Calculated properties

HSE03 predicts that CsCu2Br3 in Cmcm has a theoretical energy band gap of 2.81 eV. Experiment gives it an optical gap of 3.89 eV (powder, photoluminescence excitation peak at room temperature).
GGA-PBE predicts that Ni2GaSn3 in Fd-3m has a maximum local spin moment of 0.000 Bohr magnetons.
PBE0@PBE predicts that Al3GaO6 in R3 has a theoretical lowest direct band-gap energy E_dir of 7.423 eV. Measurements on Al3GaO6 (alloy, R-3c) find a band gap of 7.88 eV (film, XPS energy-loss onset).
r²SCAN gives L12 YAl3 in Pm-3m a cell volume per atom of 19.1 Å3/atom.
GGA-PBE predicts that PdCu5 in C2/m (+1.6% isotropic strain within the (010) plane) has a cell volume per atom of 12.9 Å3/atom.
GGA-PBEsol gives Pb4S2SeTe in R3m (remark: doubtful: it includes the strain energy of another functional's geometry) a formation enthalpy of -0.55 eV atom⁻¹.
GFN1-xTB (tight binding) predicts that CoNi3Si8 in Pm-3m (+1% biaxial strain in the (001) plane, other dimensions held) has an elastic strain energy of 2.036 meV per atom and an average in-plane normal stress (+ tensile, − compressive) of 2.095 GPa.
GGA-PBEsol predicts that SrAg2Si2 in I4/mmm (-2% isotropic strain within the (001) plane) has an a-axis lattice constant of 4.253 Å, a c lattice constant of 10.55 Å, a ρ of 6.256 g cm⁻³, a mean nearest-neighbour distance of 2.613 Å, a shortest Sr–neighbor distance in the first coordination shell of 3.226 Å and a distance from Sr to its farthest first-shell neighbor of 3.388 Å. Experiment gives unstrained SrAg2Si2 (ThCr2Si2 type, I4/mmm) a = 4.38, c = 10.48 Å (X-ray diffraction) and a density of 5.94 g/cm³ (X-ray density, X-ray diffraction).
MACE-MPA-0 (machine-learned potential) gives YNbO4 in Cmmm (at 3 GPa) a cell volume per atom of 13.5 Å3/atom. When YNbO4 (C2/c) at ambient pressure is measured, the volume is 12.36 Å³/atom (diffraction).
GGA-PBEsol gives CoNi3Al4 in R-3m (-1.5% isotropic strain within the (0001) plane) a density of states N(E) averaged over approximately E_F ± 0.2 eV of 0.466 states/eV per atom, an elastic strain energy of 6.656 meV per atom and an average in-plane normal stress (+ tensile, − compressive) of -6.212 GPa.
r2SCAN+rVV10 gives Hf3Ti5N8 in P2/m (+3% biaxial strain parallel to (001), zero out-of-plane strain) a density of states N(E) averaged over approximately E_F ± 0.4 eV of 0.419 states/eV per atom.
GGA-PBEsol predicts that beta-MnO2 in P4_2/mnm (under uniaxial strain of +1% in the [001] direction) has a cell volume per atom of 9.1 Å3/atom. In the lab, unstrained MnO2 (P42/mnm) shows a volume of 9.21 Å³/atom (diffraction).